PBE+U gives Eu4Fe3C6 [R-3m] a lattice constant a of 5.319 Å and a lattice constant c of 22.98 Å.
LDA predicts that Au2AgIn [P-6m2] (at 0.5 GPa) has a lattice constant a of 4.184 Å, a lattice constant c of 16.12 Å, a density of 12.57 g/cm³ and a mean distance to the nearest neighbour of 2.705 Å.
PBEsol gives CuIn4AuSn4 [C2] (+0.75% biaxial strain in the (001) plane) a lattice constant a of 6.510 Å, a lattice constant b of 11.74 Å, a lattice constant c of 6.235 Å, a density of 8.323 g/cm³, a mean distance to the nearest neighbour of 2.756 Å and a shortest distance from Au to its first shell of neighbours of 2.812 Å.
PBE gives RuIr3O8 [R-3] (-0.8% biaxial strain in the (0001) plane) a lattice constant a of 6.895 Å, a lattice constant c of 8.554 Å, a density of 11.40 g/cm³, a mean distance to the nearest neighbour of 1.993 Å, a shortest distance from O to its first shell of neighbours of 1.992 Å and a longest distance from O to its first shell of neighbours of 2.015 Å.
PBEsol predicts that rhombohedral Sb [R-3m] (at 4 GPa) has a lattice constant a of 4.259 Å, a lattice constant c of 10.58 Å, a density of 7.300 g/cm³, a mean distance to the nearest neighbour of 2.909 Å, a shortest distance from Sb to its first shell of neighbours of 2.909 Å and a longest distance from Sb to its first shell of neighbours of 2.909 Å. Experiment gives Sb (R-3m) at ambient pressure a density of 6.691 g/cm³ (at STP). Experiment gives Sb (trigonal, R-3m) at ambient pressure a = 4.307, c = 11.273 Å.
PBE gives ZrTi3Si2Ge2 [Pmm2] a lattice constant a of 3.748 Å, a lattice constant b of 7.527 Å, a lattice constant c of 4.663 Å, a density of 5.506 g/cm³, a mean distance to the nearest neighbour of 2.645 Å and a shortest distance from Zr to its first shell of neighbours of 2.740 Å.
PBEsol predicts that HfTaNbN3 [Imm2] (at 16 GPa) has a lattice constant a of 3.061 Å, a lattice constant b of 4.339 Å, a lattice constant c of 9.317 Å, a density of 13.27 g/cm³ and a mean distance to the nearest neighbour of 2.155 Å.
r2SCAN predicts that LaIr3Si2 [P6/mmm] has a lattice constant a of 5.633 Å, a lattice constant c of 3.666 Å, a density of 12.72 g/cm³, a mean distance to the nearest neighbour of 2.584 Å, a shortest distance from Si to its first shell of neighbours of 2.450 Å and a longest distance from Si to its first shell of neighbours of 2.450 Å.
PBE gives Cs3NbAl2C3 [P-62m] a lattice constant a of 6.182 Å, a lattice constant c of 6.235 Å, a density of 4.680 g/cm³, a mean distance to the nearest neighbour of 2.557 Å, a shortest distance from C to its first shell of neighbours of 2.045 Å and a longest distance from C to its first shell of neighbours of 2.092 Å.
PBE predicts that K2PbSiTe4 [C2/m] has a lattice constant a of 16.83 Å, a lattice constant b of 4.215 Å, a lattice constant c of 7.905 Å, a density of 4.987 g/cm³, a mean distance to the nearest neighbour of 3.043 Å and a β of the conventional cell of 102.0 °.
LDA gives Tl2TeCl6 [Fm-3m] a lattice constant a of 9.708 Å, a density of 5.438 g/cm³, a mean distance to the nearest neighbour of 2.712 Å, a shortest distance from Te to its first shell of neighbours of 2.506 Å and a longest distance from Te to its first shell of neighbours of 2.506 Å. In the lab, Tl2TeCl6 (Fm-3m) shows a = 10.13 Å (K2PtCl6 type (J1_1)).
rev-vdW-DF2 gives WMoSeSTe2 [P3m1] (+4.5% biaxial strain in the (0001) plane) a lattice constant a of 3.534 Å, a lattice constant c of 26.10 Å, a density of 7.600 g/cm³, a mean distance to the nearest neighbour of 2.606 Å, a shortest distance from Mo to its first shell of neighbours of 2.484 Å and a longest distance from Mo to its first shell of neighbours of 2.751 Å.
r2SCAN+D3(BJ) predicts that MoSeTe [P-6m2] (-4.5% biaxial strain in the (0001) plane) has a lattice constant a of 3.260 Å, a lattice constant c of 13.86 Å, a density of 7.876 g/cm³, a mean distance to the nearest neighbour of 2.598 Å, a shortest distance from Te to its first shell of neighbours of 2.678 Å and a longest distance from Te to its first shell of neighbours of 2.678 Å.
PBEsol gives ordered Sn0.125Ge0.875 [Cm] (+1% biaxial strain in the (001) plane) a lattice constant a of 13.69 Å, a lattice constant b of 4.128 Å, a lattice constant c of 7.056 Å, a density of 5.308 g/cm³, a mean distance to the nearest neighbour of 2.484 Å and a shortest distance from Sn to its first shell of neighbours of 2.595 Å.
r2SCAN gives AuAg9In2 [Cmmm] a lattice constant a of 5.828 Å, a lattice constant b of 17.69 Å, a lattice constant c of 4.201 Å, a density of 10.71 g/cm³, a mean distance to the nearest neighbour of 2.905 Å and a shortest distance from In to its first shell of neighbours of 2.914 Å.
PBE gives In6GeS [P-6m2] (at 0.5 GPa) a lattice constant a of 4.882 Å, a lattice constant c of 12.13 Å, a density of 5.262 g/cm³, a mean distance to the nearest neighbour of 2.745 Å, a shortest distance from Ge to its first shell of neighbours of 2.769 Å and a longest distance from Ge to its first shell of neighbours of 2.819 Å.
PBEsol gives ordered Mg0.5Zn0.5O [R-3m] a lattice constant a of 3.007 Å, a lattice constant c of 14.62 Å, a density of 5.295 g/cm³ and a mean distance to the nearest neighbour of 2.111 Å.
PBE predicts that ordered Sc0.75In0.25N [R-3m] (+3.6% uniaxial strain along [1-100]) has a lattice constant a of 3.316 Å, a lattice constant c of 31.22 Å, a density of 5.240 g/cm³, a mean distance to the nearest neighbour of 2.262 Å, a shortest distance from N to its first shell of neighbours of 2.248 Å and a longest distance from N to its first shell of neighbours of 2.408 Å.
PBEsol gives AuBi3 [Fm-3m] a lattice constant a of 7.542 Å, a density of 12.76 g/cm³, a mean distance to the nearest neighbour of 3.266 Å and a shortest distance from Au to another atom of 3.266 Å.
PBE predicts that Ni2Ge [Pnma] (+0.5% biaxial strain in the (100) plane) has a lattice constant a of 5.114 Å, a lattice constant b of 3.856 Å, a lattice constant c of 7.323 Å, a density of 8.740 g/cm³, a mean distance to the nearest neighbour of 2.399 Å and a shortest distance from Ni to its first shell of neighbours of 2.384 Å.
rVV10 gives ordered SnS0.5Se0.5 [Pmn2_1] (at 4 GPa) a lattice constant a of 4.100 Å, a lattice constant b of 11.31 Å, a lattice constant c of 4.288 Å, a density of 5.821 g/cm³, a mean distance to the nearest neighbour of 2.715 Å and a shortest distance from Se to its first shell of neighbours of 2.794 Å.
PBE gives ordered In0.25Ga0.75Sb [Pm] (-1.5% uniaxial strain along [001]) a lattice constant a of 7.355 Å, a lattice constant b of 4.480 Å, a lattice constant c of 7.612 Å, a density of 5.369 g/cm³, a mean distance to the nearest neighbour of 2.700 Å and a shortest distance from Sb to its first shell of neighbours of 2.652 Å.
PBEsol gives InGaAl4N6 [P3m1] (at 2.5 GPa) a lattice constant a of 3.171 Å, a lattice constant c of 15.50 Å, a density of 4.631 g/cm³, a mean distance to the nearest neighbour of 1.906 Å, a shortest distance from N to its first shell of neighbours of 1.866 Å and a longest distance from N to its first shell of neighbours of 2.055 Å.
r2SCAN gives ordered Ge0.75Si0.25 [P-6m2] (+3% uniaxial strain along [0001]) a lattice constant a of 3.943 Å, a lattice constant c of 13.37 Å, a density of 4.538 g/cm³, a mean distance to the nearest neighbour of 2.433 Å, a shortest distance from Si to its first shell of neighbours of 2.423 Å and a longest distance from Si to its first shell of neighbours of 2.440 Å.
PBE+D3(BJ) gives W2MoS3Se3 [Cm] (+1.6% biaxial strain in the (001) plane) a lattice constant a of 12.79 Å, a lattice constant b of 3.270 Å, a lattice constant c of 9.727 Å, a density of 7.690 g/cm³, a mean distance to the nearest neighbour of 2.444 Å and a shortest distance from Se to its first shell of neighbours of 2.531 Å.
PBE gives Tm2Co6Ge3 [P-62m] a lattice constant a of 6.870 Å and a lattice constant c of 3.999 Å.
PBEsol predicts that Tl2MnGeTe4 [I-42m] (+1.2% biaxial strain in the (001) plane) has a lattice constant a of 8.386 Å, a lattice constant c of 6.717 Å, a density of 7.360 g/cm³, a mean distance to the nearest neighbour of 2.820 Å, a shortest distance from Mn to its first shell of neighbours of 2.695 Å and a longest distance from Mn to its first shell of neighbours of 2.695 Å. Experimentally, unstrained Tl2MnGeTe4 (I-42m) has a = 8.399, c = 6.963 Å (175 K, diffraction).
PBEsol predicts that Ru2HgSi [P4/mmm] (-1.2% uniaxial strain along [110]) has a lattice constant a of 2.913 Å, a lattice constant c of 6.814 Å, a density of 12.38 g/cm³, a mean distance to the nearest neighbour of 2.565 Å, a shortest distance from Si to its first shell of neighbours of 2.457 Å and a longest distance from Si to its first shell of neighbours of 2.484 Å.
PBEsol gives ordered Sn0.5Si0.5C [P3m1] a lattice constant a of 3.323 Å, a lattice constant c of 16.41 Å, a density of 5.423 g/cm³, a mean distance to the nearest neighbour of 1.981 Å, a shortest distance from Sn to its first shell of neighbours of 2.093 Å and a longest distance from Sn to its first shell of neighbours of 2.199 Å.
PBE+D3(BJ) predicts that Bi2Sb2Se3Te3 [Cm] (at 1.5 GPa) has a lattice constant a of 19.32 Å, a lattice constant b of 4.169 Å, a lattice constant c of 7.223 Å, a density of 7.372 g/cm³, a mean distance to the nearest neighbour of 2.906 Å and a shortest distance from Bi to its first shell of neighbours of 2.854 Å.
PBE predicts that Zn5SSe2Te2 [R3m] (-1.2% uniaxial strain along [11-20]) has a lattice constant a of 4.150 Å, a lattice constant c of 50.87 Å, a density of 5.111 g/cm³, a mean distance to the nearest neighbour of 2.479 Å, a shortest distance from Te to its first shell of neighbours of 2.598 Å and a longest distance from Te to its first shell of neighbours of 2.667 Å.
PBEsol gives Ba4Zr3SnO12 [P4/mmm] (+2% biaxial strain in the (001) plane) a lattice constant a of 4.256 Å, a lattice constant c of 16.45 Å, a density of 6.318 g/cm³, a mean distance to the nearest neighbour of 2.259 Å, a shortest distance from Ba to its first shell of neighbours of 2.927 Å and a longest distance from Ba to its first shell of neighbours of 3.010 Å.